Ga2O3 (11-20) surface [R-3, #148], 10.2 Å thick film by PBE+D3 → VBM depth below vacuum 7.64 eV
In4BrCl3, 2D sheet by PBE (remark: doubtful) → VBM depth below vacuum 5.02 eV
HfSSe [P3m1, #156], 2D sheet, 2 monolayers by PBE+D3(BJ) → VBM depth below vacuum 5.68 eV
Mo2SSe3 [Pmn21], sheet, 1 layer by r2SCAN+rVV10 (remark: doubtful) → VBM depth below vacuum 5.86 eV
In2PSb, (11-20)-oriented film, roughly 9 Å in thickness, corresponding to a {110} face of the cubic parent by PBE+D4 → VBM depth below vacuum 4.85 eV
K2HgO2 [I4/mmm], (100) surface, 3.9 Å film by revPBE+D3(BJ) → VBM depth below vacuum 2.57 eV
CdZnSSe (11-20) surface [P3m1, #156], 6.1 Å thick film by PBEsol → VBM depth below vacuum 5.97 eV
Mg2SnBr6, neutral Sn-on-Mg antisite in a sheet, 27-atom host supercell by PBE → VBM depth below vacuum 6.28 eV
PbAs2Se2Te2 [R-3m], sheet, 2 layers by rVV10 → VBM depth below vacuum 5.11 eV
PtTe2, P atom occupying a Te lattice site in a sheet, 4.17% P substitution by HSE06 → VBM depth below vacuum 4.99 eV
MgF2, (100)-oriented film, approximately 9 Å thick by HSE06@PBE → VBM depth below vacuum 11.35 eV
ZrSn3S8 [P2/m, #10], 2D sheet, 2 monolayers by r2SCAN+D3(BJ) → VBM depth below vacuum 6.96 eV
β-GaSe [P63/mmc], sheet, 2 layers by LDA → VBM depth below vacuum 5.65 eV [measured: GaSe (phase not stated): ionisation energy 5.4 eV]
Ga2AsBi (11-20) surface [P3m1, #156], 6.5 Å thick film by PBEsol+D3(BJ) → VBM depth below vacuum 4.68 eV
Ga2InP2As (010) surface [Imm2, #44], 18.0 Å thick film by LDA → VBM depth below vacuum 5.11 eV
MgSiAs2 (11-20) surface [P3m1, #156], 4.0 Å thick film by PBEsol → VBM depth below vacuum 5.49 eV
CuPt-ordered InGaSb2 [R3m], (11-20) surface, 11.4 Å film by PBE+D3(BJ) → VBM depth below vacuum 4.52 eV
Ga4AlP5, (100)-oriented film, around 9 Å thick, {310} surface in the parent cubic setting, substitutional In on the outermost Ga sites by PBE → VBM depth below vacuum 4.49 eV
rocksalt NaH (110) surface, 6.8 Å thick film by r2SCAN → VBM depth below vacuum 4.42 eV
Al2NP (11-20) surface [R3m, #160], 5.2 Å thick film by PBE+D3(BJ) → VBM depth below vacuum 5.31 eV
rutile HfO2 (001) surface, 9.7 Å thick film by HSE06@PBE → VBM depth below vacuum 7.27 eV
TiO2-B (001) surface, 19.0 Å thick film by PBEsol → VBM depth below vacuum 7.13 eV [measured: TiO2 (P42/mnm): ionisation energy 7.36 eV (single crystal, (001) face, photoelectron spectroscopy)]
cubic AlSb (110) surface, 8.8 Å thick film by LDA → VBM depth below vacuum 5.03 eV [measured: ionisation energy 5.22 eV ((110) face)]
Cs2HfS3 [P21/m], (010) surface, 3.9 Å film by HSE06@PBE → VBM depth below vacuum 5.25 eV